formula  space group  case  experiment  theory  remark  magnetization M [μB per atom]
Pb2FeTaO6  Fm-3m  -  -  PBE+U  -  0.00
cubic Laves phase EuPd2  -  -  net moment = 2.33 μB/atom (by magnetisation measurements, on a single crystal)  PBEsol  -  2.32
MnFeNi2  Pmmm  [010]–[001] shear strain: +2.4%  -  PBEsol  not the ground state  1.22
SrMnCO2  Pmmm  +2% [100] uniaxial strain  -  PBEsol  -  0.00
MnFe2Al  I4/mmm  P = 6 GPa  MnFe2Al (Fm-3m) at ambient pressure: saturation moment per atom = 0.395 μB (magnetization)  PBEsol  -  0.00
TiSiN  I41md  (001)-plane biaxial strain: -0.8%  -  PBE  -  0.11
Fe2CoNi  P4/mmm  -  -  LDA  -  1.72
Fe2IrNi5  I4/mmm  at 8 GPa  -  PBE+rVV10L  -  1.16
Fe7Co5Ni2  P2/m  -2% uniaxial strain along [001]  -  PBEsol  -  2.05
MnCoAs4  P2/m  (001)-plane biaxial strain: +2%  -  PBEsol  -  0.15
Co3Ni2Cu3Al8  Pmm2  P = 10 GPa  -  r2SCAN  -  0.09
VOCl  -  two-dimensional crystal, biaxial in-plane strain ε = -1%  -  PBEsol  -  0.67
spinel ZnCr2S4  Fd-3m  -  saturation moment per atom = 0.8571 μB (single crystal, in a saturating field, 1.5 K, pulsed-field magnetisation)  optB88-vdW  -  0.86
NiAs-type CrAs  P63/mmc  -  CrAs (zincblende, F-43m): saturation moment per atom = 1.5 μB (film, 300 K, epitaxial on GaAs(001), field in plane, SQUID magnetometry)  WC  -  1.14
Pd2Ni3  I4/mmm  -  -  PBE  -  0.51
Ti2NbVS8  Pmmm  -  -  r2SCAN  -  0.12